Simulation summary

1T-NbSe2 (P-3m1), +1.5% uniaxial strain along [1-100]
functional: DFT-LDA
V/N: 20.4 Å³ per atom
observed: unstrained NbSe2 (P-6m2): volume 22.24 Å³/atom (diffraction)

Mg2PN3 (Cmc21), -1% uniaxial strain along [001]
functional: BLYP
V/N: 11.2 Å³ per atom
observed: unstrained Mg2PN3 (Cmc21): volume 10.87 Å³/atom (diffraction)

YAu2Al (Fm-3m)
functional: DFT (PBEsol)
V/N: 19.1 Å³ per atom

wurtzite BeTe, (0001)-plane biaxial strain: +2.4%
functional: r2SCAN meta-GGA
V/N: 23.6 Å³ per atom

MoTi2SiC4 (#156)
functional: DFT (PBEsol)
V/N: 12.1 Å³ per atom

SrB2Se4 (#66)
functional: revPBE0
V/N: 23.4 Å³ per atom

TiWPtCu (#47)
functional: r2SCAN+rVV10
V/N: 14.3 Å³ per atom

Au3In2Sn (#155)
functional: optB86b-vdW
V/N: 22.6 Å³ per atom

GeSiC2 (#115), (001)-plane biaxial strain: +1.2%
functional: r2SCAN+D3(BJ)
V/N: 11.2 Å³ per atom

Ga3AlN4 (#38), uniaxial strain ∥ [001]: +3%
functional: GFN1-xTB (tight binding)
V/N: 12.9 Å³ per atom

Sr2MgAu (Amm2)
functional: PET-OMat-S (machine-learned potential)
V/N: 33.9 Å³ per atom

LaSi2NbO8 (#82)
functional: r2SCAN meta-GGA
V/N: 10.7 Å³ per atom

Bi3AlS6 (#160)
functional: r2SCAN+D3(BJ)
V/N: 24.0 Å³ per atom

YAu2Ge2 (#139), at 9 GPa
functional: DFT-LDA
V/N: 17.6 Å³ per atom

TiPdSi (#186)
functional: r2SCAN-L
V/N: 15.3 Å³ per atom

BaCaAsBr (#166)
functional: DFT-LDA
V/N: 32.0 Å³ per atom

Cu2HgSnSe3Te (Cm)
functional: vdW-DF3-opt1
V/N: 25.8 Å³ per atom

Ba2STe (#166)
functional: r2SCAN meta-GGA
V/N: 38.2 Å³ per atom

Hf3Ir6Zn2Ga (#71)
functional: HSEsol
V/N: 15.1 Å³ per atom

CaAgCuSi2 (#119)
functional: r2SCAN-L
V/N: 17.7 Å³ per atom

Rb2HOBr (#11), uniaxial strain ∥ [001]: -0.5%
functional: PET-MAD-S 1.6+D3(BJ) (machine-learned potential)
V/N: 25.5 Å³ per atom

ScZr2 (#139)
functional: vdW-DF2
V/N: 24.4 Å³ per atom

ZrGeO4 (Cmmm), at 4 GPa
functional: rigid-ion Morse (force field)
V/N: 10.9 Å³ per atom
observed: ZrGeO4 (I41/a) at ambient pressure: volume 10.41 Å³/atom (diffraction)

HfSn3S3Se5 (#156), uniaxial strain ∥ [11-20]: +0.5%
functional: rVV10
V/N: 25.6 Å³ per atom